| crystal | symmetry | system | expt. | theory | computed band gap [eV] |
|---|---|---|---|---|---|
| PdNi5 | P-6m2, No. 187 | (11-20) slab, 6.3 Å slab | - | HSE06 | 0.0 |
| KAuSe | Cmcm, No. 63 | - | - | HSEsol | 2.7 |
| Cs2BaI4 | C2/m | (100) surface, 13.4 Å film | - | HSE12 | 5.0 |
| HfZrS2Te2 | C2/m, No. 12 | two-dimensional (2D) nanosheet, 2-layer stack | - | optB88-vdW | 0.0 |
| Y6Bi5Te | C2/m | (010) surface, 13.2 Å film | - | r²SCAN | 0.0 |
| Co2PtTe6 | P-31m, No. 162 | (10-10) slab, 11.6 Å slab | - | HISS | 0.0 |
| ordered In0.5Ga0.5Se | Pmn21, No. 31 | - | - | HSE03 | 1.1 |
| TaNb2W8 | C2/m, No. 12 | - | - | r²SCAN | 0.0 |
| BaAuGe2 | Cmcm, No. 63 | - | - | r²SCAN | 0.0 |
| PtAg3Zn4 | - | (110)-oriented film, t ≈ 8 Å, outermost Ag atoms replaced with In | - | HSE06 | 0.0 |
| strontium hexaboride | Pm-3m, No. 221 | (110) slab, 8.9 Å slab | bulk SrB6 (cubic hexaboride (CaB6 type), Pm-3m): band gap 1.0 eV (20 K, ARPES) | PBEsol | 0.0 |
| In3Al2P3Sb2 | Imm2, No. 44 | - | - | HSE06 | 1.2 |
| lutetium(III) telluride | Fddd, No. 70 | (001) slab, 12.6 Å slab | - | HSE06 | 1.8 |
| SbSe2 | C2/m, No. 12 | - | - | B1WC | 1.3 |
| ordered Mg0.25Cd0.75S | P-4m2, No. 115 | - | - | HSE06 | 2.6 |
| cubic cuprous nitride | - | - | optical gap 1.92 eV (anti-ReO3, UV-vis absorption) | vdW-DF3-opt2 | 0.2 |
| Rb2AgVSe4 | Fddd | (100) surface, 7.4 Å film | - | HISS | 0.8 |
| CsRbLa2O4 | P-6m2, No. 187 | (11-20) slab, 7.4 Å slab | - | PBEsol | 1.9 |
| YbGa2Al2 | I4/mmm, No. 139 | - | - | HSE06 | 0.0 |
| TaWS3Se | Pm, No. 6 | two-dimensional (2D) nanosheet, 2-layer stack | - | HSE06+D3(BJ) | 0.0 |
| ScAsTe | Pnma, No. 62 | (010) slab, 7.8 Å slab | - | LDA | 0.3 |
| Ba4Ca5Se3Te6 | C2 | - | - | HSE06 | 2.3 |
| CoPd2Ge7Sb | P1 | - | - | HSE06 | 0.0 |
| RhPd5 | P4/mmm, No. 123 | - | - | HSE06 | 0.0 |
| silver tetraiodomercurate(II) | I-42m, No. 121 | (101) slab, 11.3 Å slab | Ag2HgI4 (I-4): band gap 2.45 eV (nanostructure, diffuse reflectance) | HSE06 | 2.7 |
| La2Pd6P | R-3m, No. 166 | (0001) slab, 22.6 Å slab | - | HSE06 | 0.0 |
| CsHO | Pnma, No. 62 | (100) slab, 11.0 Å slab | - | r2SCAN+rVV10 | 3.3 |
| CsRb2LaF6 | C2/m, No. 12 | (010) slab, 14.0 Å slab | - | HSEsol | 7.0 |
| Heusler MgNi2Sb | - | (110) slab, 6.5 Å slab | - | HSE06 | 0.0 |
| MgInSnBi | - | (110)-oriented film, ~7 Å thick, indexed on the ordered crystal's axes, outermost In replaced by Tl | - | PBEsol | 0.0 |
| indium(III) bromide | C2/m, No. 12 | two-dimensional (2D) nanosheet, 3-layer stack | - | r²SCAN | 3.3 |
| Rb4K2AsBi | P3m1, No. 156 | - | - | HSE06 | 0.3 |